First-principles data

PBE run on LaNbO4 [P-4m2] finished: computed minimum direct energy gap = 2.048 eV [lab value: LaNbO4 (C2/c): optical gap 4.35 eV (from a fit that allows for excitons, at an unstated temperature, by diffuse reflectance, on a powder)]
PBEsol run on FeCoTe₂, two-dimensional structure (remark: doubtful) finished: E_vac − E_F = 3.99 eV
PBE run on Ba2ScNbO6 [P4/mmm] finished: atomic volume = 14.3 Å^3/atom
PET-MAD-S 1.6 (machine-learned potential) run on AgAsBr₄ [R3̄m] (remark: doubtful: it includes the strain energy of another functional's geometry) finished: E_form = -0.26 eV per atom
GW (G₀W₀@LDA) run on SZO [Pm3̄m], in the SrTiO₃ lattice finished: computed electronic band gap = 5.51 eV
GW (G₀W₀@LDA) run on Sc₃C₂I [P3̄m1] finished: computed electronic band gap = 0.98 eV
MACE-MPA-0+D3(BJ) (machine-learned potential) run on Cd₂SnSiO₆ [R3] finished: C44 = 26.82 GPa, ν (Hill average) = 0.353, longitudinal wave velocity of the polycrystalline aggregate = 5.671 km s⁻¹, v_t (polycrystal) = 2.700 km s⁻¹, elastic Debye temperature θ_D = 396.6 K
EAM (force field) run on Fe₉NiPd₂ [P4/mmm] (remark: doubtful: it relaxed to a cell whose proportions differ from the given one's by over 8%) finished: atomic volume = 12.1 Å^3/atom
PBE run on cubic barium tin oxide [Pm3̄m] finished: lattice parameter a = 4.189 Å, calculated density = 6.870 g/cc, average nearest-neighbor distance = 2.268 Å [lab value: a = 4.117 Å (cubic), density 7.24 g/cm³ (cubic, 298 K)]
PBE run on Ba2TiSnO6 [Amm2] (remark: doubtful) finished: hole effective mass m_h* harmonically averaged over directions = 1.143 mₑ
PBEsol run on TaSbSe₅ [I4mm] finished: calculated density = 3.701 g/cc, average nearest-neighbor distance = 2.488 Å, lattice parameter a = 6.502 Å, cell parameter along the c axis = 14.80 Å, average Se-site bond length (2 nearest neighbors) = 2.626 Å
SCC-DFTB (tight binding) run on R8 silicon [R3̄] finished: atomic volume = 18.2 Å^3/atom [lab value: Si (Fd-3m): volume 20.02 Å³/atom (298 K, diffraction)]